HgHfPd in P4/nmm, tetragonal / DFT-PBEsol / V/N: 19 Å3/atom
K2AlO2F in P-3m1, trigonal / PET-OMat-S (machine-learned potential) / bulk elastic modulus: 87 GPa
RhAsO4 in Cmmm, orthorhombic / DFT-HSE06 / V/N: 10 Å3/atom
Pb2CdS3 in Immm, orthorhombic / rVV10+SOC / formation energy per atom: -0.6 eV atom⁻¹
GeSi4C5 in I-4 / GFN1-xTB (tight binding) / lowest zone-center optical phonon frequency (negative if imaginary): 237.7 1/cm
Mg2Ni4AsP3 in Amm2, orthorhombic / DFT-r2SCAN / distance from arsenic to the furthest atom in its first coordination sphere: 2.357 Å
ScInS2 in R-3m, rhombohedral / PET-OMAD-S (machine-learned potential) / lowest zone-center optical phonon frequency (negative if imaginary): 51.42 1/cm
Li2PbGeSe3S in Cm, monoclinic / PET-OMat-S (machine-learned potential) / V/N: 24 Å3/atom
CsRb2Na3As2 in R-3m, rhombohedral / r²SCAN+SOC / calculated bandgap energy: 0.6 eV
SrPb2SnTe4 in P2/m / r²SCAN+SOC (remark: doubtful: it includes the strain energy of another functional's geometry) / formation energy per atom: -0.8 eV atom⁻¹
InGa2AlAs4 in Amm2, orthorhombic, -2% uniaxial strain along [100] / DSH / calculated minimum direct band gap: 1.349 eV
MgTiGa2 in P4/mmm / MACE-MPA-0 (machine-learned potential) / V/N: 16 Å3/atom
RhNiP in F-43m, cubic / DFT-r2SCAN / electronic DOS in a window of about ±0.2 eV centered on the Fermi energy: 0.515 states/eV per atom / average band velocity magnitude at EF: 4.596 10⁵ m/s / shear modulus (VRH average): 67.01 GPa / Young's modulus (Voigt–Reuss–Hill average): 182.6 GPa / c11: 317.9 GPa / c12: 172.6 GPa
YClBr2 in C2/m, monoclinic / PET-MAD-S 1.6+D3(BJ) (machine-learned potential) / shear modulus (VRH average): 5.92 GPa / Young's modulus (Voigt–Reuss–Hill average): 14.88 GPa / Poisson's ratio (Hill): 0.257
In2Ga2Se2STe in Cm / rVV10 / formation energy per atom: -0.5 eV atom⁻¹
MoCu6Zn in P4/mmm, tetragonal / DFT-HSE06 / lowest zone-center optical phonon frequency (negative if imaginary): 116.7 1/cm
Cd2Sn2AsP3 in C2, monoclinic / PET-MAD-S 1.6 (machine-learned potential) (remark: without LO-TO splitting) / highest-frequency Γ mode without LO–TO splitting: 326 1/cm
Ba2SrZn in P4mm, tetragonal / DFT-HSE06 / electronic DOS in a window of about ±0.2 eV centered on the Fermi energy: 1.042 states/eV per atom / average band velocity magnitude at EF: 2.883 10⁵ m/s / shear modulus (VRH average): 8.84 GPa / Young's modulus (Voigt–Reuss–Hill average): 21.62 GPa / c11: 32.77 GPa / c12: 0.99 GPa
HgO in P3221 / MACE-MPA-0+D3(BJ) (machine-learned potential) (remark: without LO-TO splitting) / highest-frequency Γ mode without LO–TO splitting: 553 1/cm
BaSrSnO4 in Cmcm / DFT-PBEsol / bulk elastic modulus: 115 GPa
wurtzite zinc telluride in P63mc, hexagonal, -1.2% biaxial strain in the (0001) plane / DFT-r2SCAN / V/N: 28 Å3/atom; vs experiment: unstrained ZnTe (P63mc): volume = 27.59 Å³/atom (diffraction)
SrNa2SiS3Se in Cm, monoclinic / DFT-r2SCAN / orientationally averaged effective hole mass (harmonic average): 1.176 m_e / shear modulus (VRH average): 19.56 GPa / Young's modulus (Voigt–Reuss–Hill average): 47.63 GPa / Poisson's ratio (Hill): 0.218 / longitudinal acoustic velocity (polycrystalline average): 4.234 km s⁻¹
CoFeSb in P4/nmm, tetragonal / DFT-PBEsol (remark: doubtful: two programs disagree under PBEsol) / V/N: 14 Å3/atom
NiAs-type BeTe in P63/mmc / DFT-HSE06 / electronic DOS in a window of about ±0.2 eV centered on the Fermi energy: 0.095 states/eV per atom
BeZnTeSe in Pmc21, orthorhombic / PBEsol+D3(BJ) / orientationally averaged effective hole mass (harmonic average): 0.358 m_e
BaPdZnAl in R3m, rhombohedral / WC / electronic DOS in a window of about ±0.2 eV centered on the Fermi energy: 0.728 states/eV per atom / average band velocity magnitude at EF: 4.852 10⁵ m/s
In2Ga2S3Se in P3m1, trigonal / HSE06+D3 / calculated bandgap energy: 1.9 eV
Ba2ZrTiO6 in Fm-3m / GLLB-SC / calculated minimum direct band gap: 4.686 eV
aluminum nitride in R3m, rhombohedral, -1.6% uniaxial strain along [0001] / DFT-r2SCAN / average lateral strain: 0.273 %
TiNbAu in P4/nmm, tetragonal / r²SCAN+SOC / formation energy per atom: -0.3 eV atom⁻¹
NS in P21/c, at 1.5 GPa / M06-SX (remark: doubtful: a label or description may not fit the structure that was computed) / calculated minimum direct band gap: 3.797 eV
Sn2GeSi2 in R-3m, +1.6% biaxial strain in the (0001) plane / PET-MAD-S 1.6 (machine-learned potential) / V/N: 27 Å3/atom